DFT results

CsLaCuTe3 [Cmcm, #63]
functional: optB86b-vdW
average volume per atom: 36.5 Å^3/atom

Cd2TeSe [P-4m2, #115]
functional: r2SCAN+rVV10
average volume per atom: 31.4 Å^3/atom

MgNi6As4 [P-6m2]
functional: r²SCAN
average volume per atom: 13.3 Å^3/atom

MgAl2GeAs4 [I-4]
functional: r2SCAN+rVV10
average volume per atom: 23.5 Å^3/atom

BeSe [P6_3mc, #186]
functional: r2SCAN+rVV10
average volume per atom: 17.1 Å^3/atom

PbAs2O6 [P-31m, #162]
functional: HSE06
average volume per atom: 12.7 Å^3/atom

Te2SeO7 [Pmn2_1, #31]
functional: r²SCAN
average volume per atom: 15.7 Å^3/atom

K4Cu3Zn4Ge3As13 [R3, #146]
functional: r²SCAN
average volume per atom: 21.9 Å^3/atom

Ti5MoGa2H2 [P4/mmm, #123]
functional: r²SCAN
average volume per atom: 13.0 Å^3/atom

Hf2TiO6 [Pbcn, #60]
functional: r²SCAN
average volume per atom: 11.5 Å^3/atom

bismuthinite (Bi2S3)
functional: r2SCAN+rVV10
average volume per atom: 25.1 Å^3/atom
measured: volume = 25.11 Å³/atom (diffraction)

PtO2 [Cmce, #64]
functional: rev-vdW-DF2
average volume per atom: 12.3 Å^3/atom

MoBO4 [I41/amd]
functional: r2SCAN+U
average volume per atom: 8.9 Å^3/atom

Mg2Cu3Al [R-3m, #166]
functional: r²SCAN
average volume per atom: 14.6 Å^3/atom

GeSbSe [P222_1, #17]
functional: r2SCAN+D4
average volume per atom: 29.2 Å^3/atom

Li2AgAuS2 [C2/m]
functional: r2SCANh
average volume per atom: 19.5 Å^3/atom

Sr3PbCu8O8 [P-1, #2]
functional: r2SCAN+U
average volume per atom: 14.7 Å^3/atom

LuBi3O6 [Ia-3, #206]
functional: r²SCAN
average volume per atom: 16.2 Å^3/atom

tellurite (TeO2)
functional: HSE06+D3
average volume per atom: 15.1 Å^3/atom
measured: volume = 15.36 Å³/atom (diffraction)

V4CrRu [Cmmm, #65]
functional: r²SCAN
average volume per atom: 12.8 Å^3/atom

HfI2 [P63/mmc]
functional: HSE06+D3
average volume per atom: 27.8 Å^3/atom

YZnAl [P6_3/mmc, #194]
functional: r²SCAN
average volume per atom: 20.6 Å^3/atom

W4Re3CN2 [P3m1, #156]
functional: r²SCAN
average volume per atom: 12.2 Å^3/atom

Ac2BiO2 [Cmce, #64]
functional: r2SCAN+rVV10
average volume per atom: 25.8 Å^3/atom

Sc2VMoC4 [P63/mmc]
functional: GGA-PBEsol
average volume per atom: 10.6 Å^3/atom

Rb2CdGe [Cmcm, #63]
functional: r²SCAN
average volume per atom: 37.4 Å^3/atom

GdAu3O6 [P6_3/mmc, #194]
functional: r²SCAN
average volume per atom: 15.6 Å^3/atom

ZnGa4Se5 [P-3m1, #164]
functional: HSE06+D3
average volume per atom: 23.5 Å^3/atom

SnSi5 [P-3m1, #164]
functional: r²SCAN
average volume per atom: 22.4 Å^3/atom

Na3ScF6 [Ia-3, #206]
functional: HSE06
average volume per atom: 14.1 Å^3/atom
measured: Na3ScF6 (P21/c): volume = 13.20 Å³/atom (diffraction)

Sc2CdZn [Fm-3m]
functional: r²SCAN
average volume per atom: 20.2 Å^3/atom

Li5Cu3Hf2Ti2O12 [C2, #5]
functional: r²SCAN
average volume per atom: 10.7 Å^3/atom